First-principles data

According to DFT-PBEsol, Al (Fm-3m, cubic) (P = 5 GPa) has an electron-phonon coupling constant λ of 0.346 and an electron mean free path at 300 K of 27.89 nm. Experimentally, Al (Fm-3m) at ambient pressure has an electron–phonon coupling constant of 0.38 (by McMillan's formula).
According to DFT-PBEsol, In2PAs (P-4m2, tetragonal) (at the lattice parameters of In2PSb) has a mean NN distance of 2.667 Å and a mean distance d_avg of the 4 nearest atoms from the As site of 2.711 Å.
According to MEAM (force field), 6H-SiC has a volume of 10 Å³/atom. As measured, it has a volume of 10.36 Å³/atom (6-layer polytype, diffraction).
At the DFT-PBE level, cubic Li2S shows a CBM effective mass of 0.40 m0.
At the DFT-PBEsol level, LaScO3 (P-6m2) (on the lattice of LaLuO3) shows a G_VRH of 22.35 GPa, a Hill Young's modulus EH of 61.61 GPa, a C11 of 132.9 GPa, a C12 of 71.48 GPa and a C13 of 20.44 GPa.
At the optB88-vdW level, Sc3BPb (Pm-3m, cubic) shows a calculated band-gap energy of 0.0 eV.
At the DFT-PBEsol level, GeSi3 (P3m1, trigonal) (-0.5% [0001] uniaxial strain) (remark: doubtful: the gap is so narrow that the bands may be inverted) shows a mh* (harmonic average over directions) of 0.203 m0.
According to DFT-PBEsol, WSiC2 (P3m1) has a C13 of 131.1 GPa, a C33 of 495.7 GPa, a C44 of 72.27 GPa, an intraband plasma frequency ωp (isotropic average) of 3.832 eV, an intraband plasma energy for polarisation parallel to the basal plane of 3.766 eV and an unscreened plasma frequency along c of 3.959 eV.
At the HSE06@PBE level, B4 MgS shows a calculated direct gap Eg,dir of 4.489 eV.
According to DFT-PBE, B3 AlP has a mh* (harmonic average over directions) of 0.347 m0.
At the DFT-PBEsol level, SrZn5 (P6/mmm, hexagonal) (at the lattice parameters of SrAg5) shows a mean NN distance of 2.877 Å and an avg. 1NN shell distance (Zn site) of 2.806 Å.
At the DFT-PBEsol level, CuIr (P-3m1, trigonal) (at the lattice parameters of RuIr) shows a mean NN distance of 2.636 Å and a mean distance d_avg of the 12 nearest atoms from the Cu site of 2.673 Å.
At the PET-OMAD-S (machine-learned potential) level, scheelite-type CaWO4 shows a C44 of 27.99 GPa, a VRH Poisson's ratio of 0.345, a polycrystalline longitudinal elastic wave velocity vl of 4.389 km/s, a shear sound speed (polycrystalline) of 2.136 km/s and a Debye temperature derived from elastic moduli of 305.4 K. Experimentally, it has a C44 of 33.5 GPa (tetragonal, single crystal, 298 K), a Poisson's ratio of 0.31 (tetragonal, 293 K, Hill average of measured adiabatic single-crystal elastic constants), a longitudinal speed of sound of 4.697 km/s (tetragonal, 293 K, Hill average of single-crystal elastic constants), a transverse speed of sound of 2.465 km/s (tetragonal, 295 K, Hill average of measured adiabatic single-crystal elastic constants) and a Debye temperature of 355 K.
At the RPBE level, D022 TaAl3 shows a density of states N(E) averaged over approximately EF ± 0.4 eV of 0.198 states/eV per atom.
At the r2SCAN+rVV10 level, fcc Rh shows a density of states N(E) averaged over approximately EF ± 0.2 eV of 1.228 states/eV per atom and an average band velocity magnitude at EF of 6.427 10⁵ m/s.
According to DFT (r2SCAN), L10 AuCu (P4/mmm, tetragonal) ((001)-plane biaxial strain: +1%) has a density of states N(E) averaged over approximately EF ± 0.2 eV of 0.289 states/eV per atom, an average band velocity magnitude at EF of 11.99 10⁵ m/s, an intraband plasma frequency ωp (isotropic average) of 8.916 eV, an intraband plasma energy for polarisation parallel to the basal plane of 9.062 eV, an unscreened plasma frequency along c of 8.616 eV and a directionally averaged resistivity–mean free path product of 7.812 10⁻¹⁶ Ω m².
At the DFT-PBEsol level, RbK3H4 (Pm-3m, cubic) shows a theoretical density of 1.857 g/cm^3, a mean NN distance of 2.849 Å, a unit-cell parameter a of 5.697 Å, an average bond length from K to its 6 closest atoms of 2.849 Å and an average bond length from Rb to its 6 closest atoms of 2.849 Å.
According to rSCAN, HfSiC2 (P3m1) (+2% uniaxial strain along [1-100]) has a CBM effective mass of 0.35 m0.
According to DFT (r2SCAN), rock-salt ScAs (Fm-3m, cubic) has a density of states N(E) averaged over approximately EF ± 0.2 eV of 0.109 states/eV per atom.
According to DFT (r2SCAN), NaTaN2 (R-3m, rhombohedral) ((11-20)-plane biaxial strain: -0.8%) has a calculated band-gap energy of 1.5 eV.
According to DFT-PBEsol, zinc-blende SiGe ((001)-plane biaxial strain: +0.5%) has a volume of 21 Å³/atom.
At the DFT-PBEsol level, CaCd2P2 (P-3m1, trigonal) shows a mh* (harmonic average over directions) of 0.174 m0.
According to optB88-vdW, rock-salt ZrN (Fm-3m, cubic) (P = 16 GPa) has a density of states N(E) averaged over approximately EF ± 0.2 eV of 0.320 states/eV per atom, an average band velocity magnitude at EF of 10.48 10⁵ m/s, an intraband plasma frequency ωp (isotropic average) of 9.033 eV and a directionally averaged resistivity–mean free path product of 6.477 10⁻¹⁶ Ω m². In the lab, ZrN (Fm-3m) shows a plasma energy of 7.66 eV (film, 295 K, Drude-Lorentz fit to published optical spectra).
At the DFT (r2SCAN) level, ZnCu (P6_3/mmc, hexagonal) shows a calculated band-gap energy of 0.0 eV. When ZnCu (Pm-3m) is measured, the band gap is 0 eV (metallic, no gap).
According to PET-OMat-S (machine-learned potential), w-AlN has an average κL at 300 K of 272.9 W/(m K), a basal-plane (⊥ c) lattice thermal conductivity at T = 300 K of 281.5 W/(m K), a c-axis lattice thermal conductivity at 300 K of 255.8 W/(m K) and an average lattice thermal conductivity of the isotopically pure crystal at 300 K of 273.3 W/(m K). As measured, AlN (P63mc) has a thermal conductivity of 285 W/(m K) (300 K), a thermal conductivity of 170 W/(m K) (packaging material) and a thermal conductivity of 180 W/(m K) (wurtzite, ceramic).
At the DFT-PBEsol level, Zn2STe (P-4m2, tetragonal) ((001)-plane biaxial strain: +3%) shows a G_VRH of 26.95 GPa, a Hill Young's modulus EH of 69.61 GPa, a C11 of 98.66 GPa, a C12 of 27.16 GPa and a C13 of 45.41 GPa.
At the DFT (LDA) level, AlBN2 (R3m) (-1.5% biaxial strain in the (0001) plane) shows a volume of 8 Å³/atom.
At the DFT-PBE level, 3R-CuInO2 (P = 6 GPa) shows a wavenumber of the lowest-lying optical phonon at the Brillouin zone centre (negative if imaginary) of 120.4 cm-1.
According to DFT (r2SCAN), cubic TaC has a density of states N(E) averaged over approximately EF ± 0.2 eV of 0.299 states/eV per atom, an average band velocity magnitude at EF of 10.20 10⁵ m/s, an intraband plasma frequency ωp (isotropic average) of 8.435 eV and a directionally averaged resistivity–mean free path product of 7.005 10⁻¹⁶ Ω m². When it is measured, the plasma energy is 7.9 eV (fit to optical phase data).
At the DFT (LDA) level, NbW3 (Pm-3m, cubic) shows a density of states N(E) averaged over approximately EF ± 0.2 eV of 1.421 states/eV per atom and an average band velocity magnitude at EF of 3.545 10⁵ m/s.
At the DFT-PBEsol level, SrGaSiH (P3m1) shows a G_VRH of 45.32 GPa, a Hill Young's modulus EH of 106.9 GPa, a C11 of 154.6 GPa, a C12 of 36.01 GPa and a C13 of 24.41 GPa.
At the DFT-PBEsol level, CoRhAl3 (P3m1, trigonal) (remark: without LO-TO splitting) shows an ω_max(Γ) of 384 cm-1.